DFT results

Calculations on orthorhombic VTa2NbO8 (Cmmm, no. 65) (-3% biaxial strain in the (010) plane) with DFT-PBEsol yield a d_max from Ta to its first coordination shell of 2.061 Å and a (010) out-of-plane strain of 1.408 %. Calculations on cubic inverse perovskite Ca3GeO with DFT-PBEsol yield a crystallographic density D_x of 3.382 g/cm^3, an average nearest-neighbour interatomic distance of 2.534 Å, a unit-cell parameter a of 4.681 Å and an average distance from the Ge site to its 12 nearest neighbors of 3.310 Å. As measured, Ca3GeO (Pm-3m) has a = 4.728 Å (diffraction). Calculations on orthorhombic ordered LiTa0.5Nb0.5O3 (Pmm2, no. 25) with SevenNet-l3i5 (machine-learned potential) yield a lowest zone-center optical phonon frequency (negative if imaginary) of 78.36 cm⁻¹. Calculations on orthorhombic ZrPdSi2 (Pmn2_1, no. 31) (-1% uniaxial strain along [001]) with DFT-PBEsol yield a unit-cell parameter a of 4.009 Å, a cell length b of 5.861 Å, a cell length c of 5.220 Å, a crystallographic density D_x of 6.872 g/cm^3, an average nearest-neighbour interatomic distance of 2.559 Å and a d_min(Si–first shell) of 2.502 Å. Calculations on In4Cl3Br (P4/mmm) with TPSS (remark: doubtful: it includes the strain energy of another functional's geometry) yield an E_form of -0.74 eV/atom. Calculations on rhombohedral PbLaFe2O6 (R32, no. 155) with DFT-PBEsol yield an E_form of -1.87 eV/atom. With DFT-PBEsol, we obtain for tetragonal Sc2ZnSn (P4/mmm, no. 123) a DOS near E_F (about ±0.2 eV) of 0.575 states/eV per atom and a Fermi velocity averaged over the Fermi surface of 3.141 10⁵ m/s. Calculations on Pb2BiTaO6 (Amm2) with MACE-MPA-0 (machine-learned potential) yield an atomic volume of 17.6 Å^3/atom. With DFT (r2SCAN), we obtain for a sheet of Sb2Se2Te (+1.5% biaxial strain in its plane) an average nearest-neighbour interatomic distance of 2.894 Å, an out-of-plane distance between the outermost atoms of 7.039 Å, a d_min(Se–first shell) of 2.826 Å and a d_max from Se to its first coordination shell of 2.826 Å. With DFT (LDA), we obtain for rhombohedral Ge3C (R3m, no. 160) (at 4 GPa) an atomic volume of 15.7 Å^3/atom. With DFT-PBE, we obtain for tetragonal CsGaF4 (I-4m2, no. 119) an E_form of -2.64 eV/atom. Calculations on hexagonal VNbC2 (P-6, no. 174) with DFT (r2SCAN) yield an E_form of -0.10 eV/atom. With DFT-PBE, we obtain for monoclinic Co3Ni2Si10 (C2/m, no. 12) (+1.2% biaxial strain in the (001) plane) a unit-cell parameter a of 12.76 Å, a cell length b of 3.846 Å, a cell length c of 9.291 Å, a crystallographic density D_x of 4.857 g/cm^3, an average nearest-neighbour interatomic distance of 2.315 Å and a d_min(Ni–first shell) of 2.340 Å. Calculations on a sheet of In2TeSe (+0.75% biaxial strain in its plane) with PET-OMat-S (machine-learned potential) yield a lowest zone-center optical phonon frequency (negative if imaginary) of 33.68 cm⁻¹. Calculations on rhombohedral ordered In0.5Ga0.5N (R-3m, no. 166) (at 4 GPa) with DFT-PBEsol (remark: without LO-TO splitting) yield a top zone-centre optical mode of 579 cm⁻¹. Calculations on Sb5AsSe3Te3 (P3m1) with PET-OMat-S (machine-learned potential) (remark: doubtful: it includes the strain energy of another functional's geometry) yield an E_form of -0.09 eV/atom.